{"formula": "MgGa2Se4", "sg": "I-4", "xc": "DFT-HSE06", "calculated smallest direct gap [eV]": 2.916, "hole mass (harmonic mean over directions) [m_e]": 0.900, "shear modulus (Hill average) [GPa]": 20.79, "Young's modulus (Hill average) [GPa]": 52.87, "elastic constant C11 [GPa]": 55.95, "elastic constant C12 [GPa]": 25.52, "observed": "band gap 2.96 eV (defect chalcopyrite-like, tetragonal, powder, 300 K, UV-Vis-NIR diffuse reflectance)"}